Calculated properties

r²SCAN gives MgZrAl2 (P4/mmm) a bulk modulus B0 of 93 GPa. HSE predicts that Zn7HfPO4N5 (Cc) has a calculated minimum direct band gap of 2.57 eV, a density ρ of 6.22 g/cm³ and an energy relative to the most stable decomposition products of 75 meV per atom. r2SCAN+rVV10 gives Cs4Mg3GeI12 (R-3m) a formation energy of -1.32 eV atom⁻¹. a hybrid's calculation of manganese's light (HSE06 ΔSCF on r2SCAN+U's structure, scaled to measurement) gives LiSrAlF6 (P-31c) (ion: Mn2+, site: Sr) a photon energy of Mn(II) emission of 2.5 eV. the study of doping limits (r2SCAN+rVV10, against HSE06's band edges) gives NaMgAl2SbTe3 (Cm) an E_pin(p-type) − E_VBM of 0.77 eV, an n-type doping limit below the conduction band minimum of 0.59 eV and a lesser of the p-type doping limit above EV and the n-type doping limit below EC of 0.59 eV. r²SCAN predicts that the (211) ZrZnAl2 surface (P4/mmm) has a surface energy σ of 1.82 J/m². r²SCAN gives CoGaGe (Pnma) a bulk modulus B0 of 132 GPa. HSE gives HgMnTeO6 (P-31c) a calculated band gap of 3.08 eV. HSE gives Cs2KHgInTeS3 (P21/c) a calculated minimum direct band gap of 2.46 eV and a calculated band gap with SOC of 2.35 eV. r2SCAN+rVV10 gives the (10-10) silicon pyrophosphate surface (P63/m) an ionisation energy of 9.46 eV. r²SCAN gives MnCoNiGa (I-4m2) a density ρ of 8.30 g/cm³, an energy relative to the most stable decomposition products of 156 meV per atom, an atomisation energy per atom of 4.08 eV atom⁻¹ and a density of states at the Fermi level of 0.41 per eV per atom. r²SCAN gives the (221) GdSn3 surface (Pm-3m) a surface energy σ of 0.54 J/m².